- Li1 O4 Os1 (C2/m, monoclinic): r²SCAN volume per atom 10.9 Å3/atom
- Hf5 Se9 Sn2 Te3 (Pm, monoclinic): r²SCAN volume per atom 30.0 Å3/atom
- CaHfMoO6 (P21212): r²SCAN+rVV10 volume per atom 12.8 Å3/atom
- Cs1 Fe1 O2 (R3̄c, rhombohedral): r²SCAN+U volume per atom 18.6 Å3/atom
- CaCu5-type YFe₅ (P6/mmm, hexagonal): r²SCAN volume per atom 15.0 Å3/atom; vs lab value: volume 13.90 Å³/atom (diffraction)
- Be4 Nb1 Rh1 (Cmmm, orthorhombic): r²SCAN volume per atom 10.7 Å3/atom
- Be1 Li2 S4 Si1 (I4̄, tetragonal): HSE06 volume per atom 17.7 Å3/atom
- CaRh6P4 (P-6m2): r²SCAN volume per atom 14.1 Å3/atom
- Ge5 Rh3 Y2 (Ibam, orthorhombic): r²SCAN volume per atom 17.7 Å3/atom
- Be2 Mg1 Se4 Zn1 (I4̄, tetragonal): r²SCANh volume per atom 20.6 Å3/atom
- Cs2 Pt3 Se4 (Fmmm, orthorhombic): HSEsol volume per atom 28.8 Å3/atom
- Co1 Ge1 H2 Pa1 (P6̄m2, hexagonal): r²SCAN+rVV10 volume per atom 11.7 Å3/atom
- O6 Sb2 U1 (C2/m, monoclinic): r²SCAN volume per atom 15.3 Å3/atom; vs lab value: volume 14.96 Å³/atom (diffraction)
- Au3 In10 (Pm3̄m, cubic): r²SCAN volume per atom 25.2 Å3/atom
- Ba1 Se3 (P4̄2₁m, tetragonal): HSE06 volume per atom 28.8 Å3/atom; vs lab value: volume 28.15 Å³/atom (diffraction)
- Ruddlesden-Popper Sr₃Cr₂O₇ (I4/mmm, tetragonal): r²SCAN+U volume per atom 12.2 Å3/atom